Compound & Space group & Theory & Volume [Å³/atom] & experiment \\
\hline
tetragonal ordered Zr0.75Ti0.25O2 & I-42m, No. 121 & PBEsol & 10.9 & - \\
orthorhombic ordered Zr0.25Ti0.75GeSi & C222, No. 21 & PBEsol & 15.2 & - \\
monoclinic VTiHf2O8 & Cm, No. 8 & PBE & 13.4 & - \\
orthorhombic Y4O4TeSe & Cmmm, No. 65 & PBEsol & 17.9 & - \\
tetragonal ordered Sn0.75Ge0.25O2 & I-42m, No. 121 & r²SCAN & 10.8 & - \\
orthorhombic Li2HOI & Pnma, No. 62 & r²SCAN & 19.1 & volume 19.12 Å³/atom (diffraction) \\
rhombohedral WSiC2 & R3m, No. 160 & PBE & 11.8 & - \\
HfTiO4 & C2/m & CHGNet 0.3.0+D3(BJ) (machine-learned potential) & 13.2 & - \\